A two-dimensional structure of TiS2 (P-3m1, no. 164) (5-layer stack) was studied in PBE+D3(BJ), where its WF equals 5.82 eV.
the ordered Hf0.5Zr0.5O2(010) surface (P21/m, no. 11) (7.2 Å thick layer) was studied in PBE, where its electron affinity χ equals 2.33 eV.
LaSO (Cmce) was studied in r2SCAN+D3(BJ), where its E_f equals -2.98 eV per atom.
ordered Mg2.5Zn2.5Ag (Pm, no. 6) was studied in PET-OMAD-S (machine-learned potential), where its volume per atom equals 17.5 Å³ per atom.
Within r²SCAN, the ZnHgSeTe(11-20) surface (R3m, no. 160) (6.4 Å thick layer) is found to have a calculated bandgap energy of 1.49 eV.
the HfMnGe(10-10) surface (P-62m, no. 189) (17.0 Å thick layer) was studied in PBEsol, where its total magnetic moment per atom equals 0.65 μB/atom.
Within WC, the Re(0001) surface (P63/mmc, no. 194) (6.7 Å thick layer) is found to have a γ_surf of 3.18 J/m2.
Within PBE, ordered Si1.25Ge1.75N4 (P1, no. 1) is found to have a calculated maximum bandgap in the neighbourhood of the Fermi energy of 3.039 eV and a calculated energy of the lowest unoccupied state relative to the highest occupied state of 3.039 eV.
VNbO4 (Cmmm) was studied in r²SCAN, where its total magnetic moment per atom equals 0.32 μB/atom.
Within PBE+D3(BJ), W substituting for Mo (next to 6 Se) in Mo2SSe3 (P3m1) (1 in 8) is found to have a unit-cell edge length a of 3.243 Å, a c of 12.55 Å, an average nearest-neighbor distance at the 6-coordinate dopant site of 2.523 Å and a volume change per atom of 0.094 %.
Within PET-MAD-S 1.6 (machine-learned potential), ordered Ba0.75Sr0.25Si2 (R32, no. 155) is found to have a Voigt–Reuss–Hill shear modulus of 31.41 GPa, an E_VRH of 78.88 GPa, a highest zone-center phonon frequency of the computed cell of 361.7 cm⁻¹, an excess enthalpy over a mechanical mixture of P4332 BaSi2 and P4332 SrSi2 of 1.469 meV per atom, a Poisson's ratio (Voigt–Reuss–Hill average) of 0.256 and a polycrystalline longitudinal sound velocity of 4.866 km s⁻¹.
A two-dimensional structure of BN (P-6m2, no. 187) (4-layer stack) was studied in rVV10 (remark: doubtful), where its VBM depth below vacuum equals 5.91 eV.
Within MACE-MPA-0 (machine-learned potential), HfTiVMoO8 (P2, no. 3) is found to have a volume per atom of 13.0 Å³ per atom.
Within PBEsol, L12 AgPt3 (Pm-3m, no. 221) is found to have a DOS within ~0.4 eV of E_F of 0.913 states/eV per atom.
the LuTaO4(001) surface (P2/c, no. 13) (7.9 Å thick layer) was studied in PBE, where its γ_surf equals 1.37 J/m2.
Within PBEsol, a neutral Al-on-Ir antisite in B2 IrAl (Pm-3m) (64-atom cell, Al-rich) is found to have an E_form of 0.21 eV.
In experiments on Pd (Fm-3m), the vacancy formation energy is 1.85 eV (by positron annihilation). A neutral Pd vacancy in Pd (Fm-3m) (27-atom cell, from the pure elements) was studied in AM05 (remark: doubtful: it includes the strain energy of another functional's geometry), where its E_form equals 1.72 eV.
Measurements on InSe (phase not stated) find a formation enthalpy of -120 kJ/mol, or -0.622 eV/atom. Within PET-OMAD-S+D3(BJ) (machine-learned potential), ε-InSe (P-6m2, no. 187) is found to have an E_f of -0.43 eV per atom.
Within PBE, the ordered Cd0.5Zn0.5Se(11-20) surface (P3m1, no. 156) (6.3 Å thick layer) is found to have an electron affinity χ of 3.98 eV.
Within PBEsol, the (110) surface of zircon-type YAsO4 (I41/amd) (7.5 Å film) is found to have a VBM depth below vacuum of 7.60 eV.
Within PET-MAD-S 1.6 (machine-learned potential), a neutral Se monovacancy (VSe) in ordered CdSe0.5S0.5 (P-4m2, no. 115) (relative to the pure elements, supercell of 32 atoms) is found to have an E_form of 3.05 eV.
the ordered Zr0.5Ti0.5O2(100) surface (Pmma, no. 51) (9.7 Å thick layer) was studied in r2SCAN+D3(BJ), where its γ_surf equals 1.11 J/m2.
The (10-10) surface of PtTe2 (P-3m1) (10.5 Å film) was studied in WC, where its DOS within ~0.2 eV of E_F equals 0.446 states/eV per atom.
SnSi2O6 (C2, no. 5) was studied in PBEsol, where its volume per atom equals 14.2 Å³ per atom.
Within PBEsol, the (001) surface of RuCoGeSi (P21) (14.1 Å film) is found to have a γ_surf of 2.13 J/m2.
the Sc2Al(11-20) surface (P63/mmc, no. 194) (12.2 Å thick layer) was studied in PBE, where its DOS within ~0.2 eV of E_F equals 1.261 states/eV per atom.
Ba4Ru2TaNbO12 (I4/mmm, no. 139) was studied in PBEsol, where its DOS within ~0.4 eV of E_F equals 0.309 states/eV per atom, its spin polarization near E_F equals -19.26 %, its maximum local spin moment equals 0.734 Bohr magnetons and its excess enthalpy over a mechanical mixture of P4/mmm Ba2RuNbO6 and P4/mmm Ba2RuTaO6 equals -0.217 meV per atom.
Within PBE+D3(BJ), Ta2WMoS8 (P1, no. 1) (remark: doubtful) is found to have a DOS within ~0.4 eV of E_F of 0.412 states/eV per atom.
Within PBE, the (010) surface of TaNb2N3 (Amm2) (8.9 Å film) is found to have a DOS within ~0.2 eV of E_F of 0.536 states/eV per atom.
Within PW91, the InScNBi(11-20) surface (P3m1, no. 156) (3.6 Å thick layer) (remark: doubtful: it includes the strain energy of another functional's geometry) is found to have a γ_surf of 0.07 J/m2.
the InGa2P2As(100) surface (Imm2, no. 44) (6.1 Å thick layer) was studied in HSE06@PBE, where its electron affinity χ equals 4.41 eV.
Within SevenNet-l3i5 (machine-learned potential), the (100) surface of CdHg4Te5 (I-4m2) (9.4 Å film) is found to have a γ_surf of 0.09 J/m2.